Computed values

Within r2SCAN, tetragonal TiCu2Ga7 (I4/mmm) is found to have a magnetic moment of 0.0 μ_B/atom.
hexagonal Ti20Ga9Sn6 (P63/mcm) was studied in r2SCAN, where its magnetic moment equals 0.0 μ_B/atom.
Within r2SCAN, triclinic Co4Si2BP (P1) is found to have a theoretical electronic band gap of 0.0 eV.
Within r2SCAN+rVV10, monoclinic GdBi18Sb5Se36 (Pm) (remark: the magnetic order is undecided) is found to have a largest atom-resolved magnetic moment of 7.02 Bohr magnetons, a magnetization of 0.05 T and an energy of the lowest non-ferromagnetic order relative to the ferromagnetic state of 0.0 meV per magnetic atom.
Within HSE06, tetragonal Cs5Ga2Al3Te10 (I4/mcm) is found to have a theoretical electronic band gap of 2.1 eV.
CaAl2SiO6 (C2) was studied in HSE06, where its theoretical electronic band gap equals 6.5 eV.
Within r2SCAN+rVV10, monoclinic CrB2O6 (P21) is found to have a magnetic moment of 0.0 μ_B/atom.
Within r2SCAN, Ba2ZnS3 (Pnma) is found to have a volume of 27 Å³/atom. In experiments on it, the volume is 26.74 Å³/atom (diffraction).
Within r2SCAN, cubic Ir2ZnSi (Fm-3m) is found to have an enthalpy of formation of -0.4 eV atom⁻¹.
Within PBEsol, cubic Cr2Al3SiC (Fd-3m) is found to have a crystal density of 4.23 g/cc, an energy above the convex hull of competing phases of 496 meV atom⁻¹ and an electronic density of states at the Fermi level N(E_F) of 0.58 per eV per atom.
tetragonal LiAgGaAlS4 (I-4) was studied in HSE06, where its volume equals 21 Å³/atom.
tetragonal Y4MgGaSi2 (I4/mcm) was studied in r2SCAN, where its crystal density equals 4.42 g/cc, its energy above the convex hull of competing phases equals 27 meV atom⁻¹, its E_coh equals 4.50 eV atom⁻¹ and its electronic density of states at the Fermi level N(E_F) equals 0.77 per eV per atom.
AgUVO6 (P21/c) was studied in r2SCAN+rVV10, where its magnetic moment equals 0.0 μ_B/atom.
The (101) surface of BaNi2P4 (Cccm) (no spin) was studied in PBEsol, where its vacuum work function equals 3.9 eV.
Within HSE06, orthorhombic LaYAl2O6 (Pmn21) is found to have a theoretical minimum direct energy gap of 6.24 eV.
Within r2SCAN, rhombohedral Zn5In4N6 (R-3m) is found to have a magnetic moment of 0.0 μ_B/atom.
Within r2SCAN, hexagonal BaSrAlTaO6 (P63/mmc) is found to have an enthalpy of formation of -3.3 eV atom⁻¹.
Within r2SCAN+rVV10, the (0 0 1) facet of tetragonal K3Al12O4N10 (I-42m) is found to have a surface energy of 0.1 J/m^2.
orthorhombic Ca2TeO5 (Pnma) was studied in r2SCAN, where its magnetic moment equals 0.0 μ_B/atom.
Within r2SCAN, FeAs3 (P21/c) is found to have an enthalpy of formation of -0.1 eV atom⁻¹.
Within the study of doping limits (r2SCAN+rVV10, against HSE06's band edges), tetragonal Tl2GaAlTe4 (I-42m) is found to have an E_C − E_F at the n-type doping limit of -0.21 eV.
Within r2SCAN+U+rVV10, rhombohedral BiFeO3 (R-3) is found to have a largest atom-resolved magnetic moment of 4.01 Bohr magnetons, a magnetization of 0.00 T and an energy of the lowest non-ferromagnetic order relative to the ferromagnetic state of -11 meV per magnetic atom. Experimentally, BiFeO3 (rhombohedral R3c) has a saturation magnetisation of 0.0149 T (film, 298 K, weak ferromagnetism, maximum field 30 kOe, substrate contribution subtracted, magnetic hysteresis loop). Experimentally, BiFeO3 (R3c) has an ordered moment of 3.9 μB (for Fe, give or take 0.2, including the spin that spreads onto neighbouring oxygen, at 5 K, by inelastic neutron scattering, on a single crystal).
orthorhombic BiFeO4 (Pnc2) was studied in r2SCAN+U, where its surface V_O formation energy equals 0.23 eV.
Within r2SCAN+rVV10, Mg2RhAuSb2 (I-42d) is found to have a magnetic moment of 0.0 μ_B/atom.
monoclinic BiInHf2Ti4O16 (P2/c) was studied in r2SCAN+rVV10, where its bulk modulus K equals 158 GPa.
rhombohedral ScVO3 (R-3) was studied in HSE06, where its volume equals 11 Å³/atom.
monoclinic AlTaO4 (C2/m) was studied in r2SCAN, where its enthalpy of formation equals -3.2 eV atom⁻¹.
orthorhombic Cu2CdSiTe4 (Pmn21) was studied in r2SCAN, where its modulus of rigidity (G) equals 24 GPa and its elastic modulus equals 62 GPa.
Within PBEsol, rhombohedral Rb3YTeO6 (R-3c) is found to have a theoretical electronic band gap of 2.3 eV.
The (0 0 1) facet of tetragonal TiSiSe (P4/nmm) was studied in r2SCAN, where its vacuum work function equals 5.1 eV.
Within r2SCAN, the (1 1 0) facet of tetragonal Sr2TiGeO6 (P4/mmm) is found to have a surface energy of 1.3 J/m^2.
The (10-10) facet of trigonal ScTa3N4 (P-3m1) was studied in r2SCAN, where its surface energy equals 2.0 J/m^2.